AuFRaSe in P4/nmm, No. 129 was studied in B1WC, where its calculated bandgap energy equals 1.1 eV. Hf3O8Sn in I-42m, No. 121 ((001) in-plane biaxial strain of +3.6%) was studied in HSE, where its calculated bandgap energy equals 4.9 eV. AlAs2B3N2 in Cmm2, No. 35 was studied in HSE, where its calculated bandgap energy equals 0.0 eV. Y4Ir2AgAuC2 in I4/mmm was studied in GGA-PBEsol, where its calculated bandgap energy equals 0.0 eV. CdS3Zn2 in P3m1, No. 156 ((11-20)-plane biaxial strain: +2.4%, cell clamped out of plane) was studied in GGA-PBEsol, where its calculated bandgap energy equals 1.2 eV. Within GGA-PBEsol, LiPtIn2 in Fm-3m is found to have a calculated bandgap energy of 0.0 eV. Ba2CuO4Zn in P4/mmm, No. 123 was studied in PBEsol+U, where its calculated bandgap energy equals 0.0 eV. Within SOGGA, Al4CoCuNi2 in Pmmm, No. 47 is found to have a calculated bandgap energy of 0.0 eV. Within HSE, ClO3ScSr2 in P4/nmm, No. 129 (+3% [110] uniaxial strain) is found to have a calculated bandgap energy of 5.5 eV. MoN6Zr5 in P-6m2, No. 187 was studied in GGA-PBEsol, where its calculated bandgap energy equals 0.0 eV. Within evGW@r2SCAN, Al2GaSb3 in Imm2, No. 44 is found to have a calculated bandgap energy of 1.5 eV. Ag3PSe4 in P-43m, No. 215 was studied in HSE (remark: doubtful), where its calculated bandgap energy equals 0.2 eV. Within r²SCAN, AsBa2P3SrTl2 in Cm, No. 8 is found to have a calculated bandgap energy of 0.0 eV. Within HSE, ordered Zr0.5Ti0.5Al in P4/mmm, No. 123 is found to have a calculated bandgap energy of 0.0 eV. Within HSE, CNNb2 in P3m1, No. 156 is found to have a calculated bandgap energy of 0.0 eV. CdP2Si in I-42d, No. 122 was studied in HSE, where its calculated bandgap energy equals 2.0 eV. Measurements on it find a band gap of 2.2 eV. AuClSe in P-1, No. 2 (in the unit cell of AuSCl) was studied in HSE06+D3(BJ), where its calculated bandgap energy equals 1.0 eV. Within DD-RSH-CAM, ZnO in F-43m is found to have a calculated bandgap energy of 3.8 eV. Experiment gives ZnO (F-43m) a band gap of 3.27 eV (zinc blende). AlKO2 in Pna2_1, No. 33 (in the unit cell of AgAlO2) was studied in HSE, where its calculated bandgap energy equals 6.2 eV. Within HSE, Cu3NbTi2 in P-6m2, No. 187 is found to have a calculated bandgap energy of 0.0 eV. Within HSEsol, Hg4MgSe4Te in Imm2 is found to have a calculated bandgap energy of 0.2 eV. Within r2SCAN-L, Nb2CrMn in Fm-3m (on the lattice of Nb2CrRu) is found to have a calculated bandgap energy of 0.0 eV. Ge2Ni3Pt3Si in P-62m, No. 189 was studied in LDA, where its calculated bandgap energy equals 0.0 eV. Within HSE06+D3, HfPtS4 in P-3m1 (+2% biaxial strain in the (0001) plane, other dimensions held) is found to have a calculated bandgap energy of 1.6 eV. Within HSE, Ga2InZn in P4/mmm, No. 123 (remark: doubtful: it relaxed to a cell whose proportions differ from the given one's by over 8%) is found to have a calculated bandgap energy of 0.0 eV. Bi2CuO2Y2Zn in P-4m2, No. 115 was studied in HSE, where its calculated bandgap energy equals 0.0 eV. Ni2AuCd in P4/mmm (+1% uniaxial strain along [100], other dimensions held) was studied in LDA, where its calculated bandgap energy equals 0.0 eV. Within GW (G0W0@r2SCAN), MgS in P4_2/mnm, No. 136 (in the unit cell of MgSe) is found to have a calculated bandgap energy of 4.7 eV. C5Si4Zr in P3m1, No. 156 was studied in RS-DDH, where its calculated bandgap energy equals 1.6 eV. Within TPSS, Al2MgSe4 in Cccm, No. 66 is found to have a calculated bandgap energy of 1.6 eV. LiN3 in C2/m, No. 12 was studied in HSE, where its calculated bandgap energy equals 4.9 eV. Within GW (G0W0@HSE06), BiNbO4 in P2/c, No. 13 (in the unit cell of InNbO4) is found to have a calculated bandgap energy of 3.4 eV. Measurements on unstrained BiNbO4 (phase not stated) find a band gap of 2.6 eV.